{"formula": "W2MoN3", "sg": "R32", "case": "R32-type order, 58% pairs of dissimilar atoms", "xc": "PW91", "computed E_g [eV]": 0.00}
{"formula": "TiSiC2", "sg": "P63mc", "case": "on the lattice of HfSiC2", "xc": "DFT-PBEsol", "min. optical phonon freq. at Γ (imag. as negative) [cm^-1]": 94.05}
{"formula": "SrNbO3", "sg": "Pnma", "xc": "DFT-PBEsol", "volume per atom [Å^3/atom]": 12.9, "observed": "volume 13.07 Å³/atom (diffraction)"}
{"formula": "FeSe", "sg": "Cmme", "case": "+3% [010] uniaxial strain, lateral dimensions fixed", "xc": "rev-vdW-DF2", "mean density of states in a window of roughly ±0.4 eV centred on E_F [states/eV per atom]": 0.644, "maximum site-projected spin moment [μB]": 1.468, "strain energy [meV per atom]": 6.403, "uniaxial tensile stress (negative in compression) [GPa]": 3.652}
{"formula": "LiBi", "sg": "P4/mmm", "xc": "revPBE", "(ρλ)_ab [10⁻¹⁶ Ω m²]": 8.815, "ρ × λ parallel to the c axis [10⁻¹⁶ Ω m²]": 15.20}
{"formula": "Ag3Zn", "sg": "R-3m", "xc": "PET-OMat-S (machine-learned potential)", "remark": "without LO-TO splitting", "highest Γ-point phonon frequency [cm^-1]": 173}
{"formula": "Pd2Ni6GeSi3", "sg": "Pm", "xc": "DFT-PBEsol", "theoretical density [g cm⁻³]": 8.496, "avg. NN distance r_NN [Å]": 2.315, "lattice parameter a [Å]": 5.278, "b-axis lattice constant [Å]": 3.732, "cell parameter along the c axis [Å]": 7.163, "angle β between the conventional lattice vectors a and c [°]": 90.57}
{"formula": "alpha-NaOH", "sg": "Cmcm", "xc": "GW (G0W0@PBE)", "computed min. direct gap [eV]": 5.661}
{"formula": "NiCoAl", "sg": "F-43m", "xc": "MACE-MPA-0 (machine-learned potential)", "compression modulus [GPa]": 128}
{"formula": "Hf3NbO8", "sg": "P4/mmm", "xc": "MACE-MPA-0 (machine-learned potential)", "heat of formation [eV atom⁻¹]": -3.37}
{"formula": "Hf3Zr3N4O6", "sg": "Cm", "case": "ε_[010] = +2%, uniaxial", "xc": "DFT-r2SCAN", "longest Hf bond length in the first coordination shell [Å]": 2.280, "mean transverse strain ε_trans [%]": -0.612}
{"formula": "PtTe", "case": "ultrathin sheet", "xc": "DFT-PBEsol", "remark": "without LO-TO splitting", "highest Γ-point phonon frequency [cm^-1]": 176}
{"formula": "BAlPSb", "sg": "P3m1", "xc": "MACE-MPA-0 (machine-learned potential)", "elastic tensor component C44 [GPa]": 18.76, "Poisson's ratio (Hill)": 0.338, "longitudinal sound speed in the polycrystalline material [km s⁻¹]": 5.070, "S-wave velocity of the polycrystalline material [km s⁻¹]": 2.506, "Debye temperature Θ_D from the average sound velocity [K]": 321.2}
{"formula": "PbSi3C2Ge2", "sg": "P3m1", "xc": "DFT-PBE", "mean density of states in a window of roughly ±0.2 eV centred on E_F [states/eV per atom]": 0.175}
{"formula": "Fe", "sg": "I4/mmm", "case": "ε_[001] = +2.4%, uniaxial", "xc": "EAM (force field)", "remark": "doubtful", "strain energy [meV per atom]": 1.173, "uniaxial tensile stress (negative in compression) [GPa]": 1.389}
{"formula": "ScB3N4", "sg": "Pmm2", "xc": "PBE+D3(BJ)", "theoretical density [g cm⁻³]": 2.607, "avg. NN distance r_NN [Å]": 1.501, "lattice parameter a [Å]": 2.633, "b-axis lattice constant [Å]": 6.040, "cell parameter along the c axis [Å]": 5.344, "⟨d⟩ from the Sc site to its 3 NNs [Å]": 1.901}
{"formula": "MoVS4", "sg": "P-3m1", "xc": "r²SCAN+rVV10", "remark": "doubtful: it includes the strain energy of another functional's geometry", "heat of formation [eV atom⁻¹]": -1.07}
{"formula": "Al6P3As2Sb", "sg": "C2", "xc": "DFT-PBE", "average electron effective mass [m_e]": 0.28}
{"formula": "CdSnO3", "sg": "R32", "xc": "SevenNet-l3i5+D3(BJ) (machine-learned potential)", "Voigt–Reuss–Hill shear modulus [GPa]": 44.04, "Young's modulus (Voigt–Reuss–Hill average) [GPa]": 120.0, "elastic tensor component C11 [GPa]": 224.5, "elastic tensor component C12 [GPa]": 143.1, "elastic tensor component C13 [GPa]": 98.26, "elastic tensor component C33 [GPa]": 193.5}
{"formula": "Ti4Co7Ge3Si3", "sg": "R3m", "case": "P = 2 GPa", "xc": "DFT-PBEsol", "volume per atom [Å^3/atom]": 12.2}
{"formula": "MnCrO4", "case": "ultrathin sheet", "xc": "WC", "mean density of states in a window of roughly ±0.2 eV centred on E_F [states/eV per atom]": 0.414, "spin polarization P close to the Fermi level [%]": 100}
{"formula": "ordered Sn0.5Ge0.5O2", "sg": "P2_1/c", "case": "ε_biax = +1% in the (001) plane, all other strains zero", "xc": "vdW-DF2", "strain energy [meV per atom]": 2.136, "mean biaxial stress (tension positive) [GPa]": 2.837}
{"formula": "ScLuAl2O6", "sg": "P-3m1", "xc": "DFT-PBE", "heat of formation [eV atom⁻¹]": -3.27}
{"formula": "LiAlCl4", "sg": "P-42c", "xc": "PET-OMat-S (machine-learned potential)", "heat of formation [eV atom⁻¹]": -1.86}